Computed values

Compound, Space group, Theory, Cell volume per atom [Å^3/atom], measured
monoclinic Cu2GeS3, -, GGA-PBE, 18.9, -
La5Si3, I4/mcm, HSE06+D3, 26.2, volume 28.05 Å³/atom (diffraction)
wurtzite ZnO, P63mc, revTPSS, 12.1, "volume 11.90 Å³/atom (298 K, diffraction)"
hexagonal LaBr3, -, HSEsol, 30.5, volume 30.98 Å³/atom (diffraction)
OsGe2, C2/m, vdW-DF2, 17.9, -
chalcopyrite CuAlS2, I-42d, r2SCAN-L, 18.4, volume 18.57 Å³/atom (diffraction)
hexagonal MnPtGa, -, HSEsol, 15.0, volume 15.08 Å³/atom (diffraction)
berthierite (FeSb2S4), Pnma, r2SCAN+D4, 21.7, volume 21.77 Å³/atom (diffraction)
fluorite-type CoSi2, Fm-3m, r²SCAN, 12.5, volume 12.87 Å³/atom (diffraction)
1T-ZrS2, P-3m1, r2SCANh, 24.0, -
hcp Tc, P63/mmc, SCAN, 14.1, volume 14.30 Å³/atom (diffraction)
La4InSbS9, P41212, GGA-PBE, 25.6, "volume 24.90 Å³/atom (293 K, diffraction)"
monazite NdPO4, -, vdW-DF2, 13.1, volume 12.14 Å³/atom (diffraction)
BaTi4O9, Pmmn, PBE+D3, 12.5, -
chalcopyrite AgInSe2, -, GGA-PBEsol, 27.3, volume 27.00 Å³/atom (diffraction)
scheelite-type NaIO4, I41/a, r2SCAN+D4, 13.7, volume 14.18 Å³/atom (diffraction)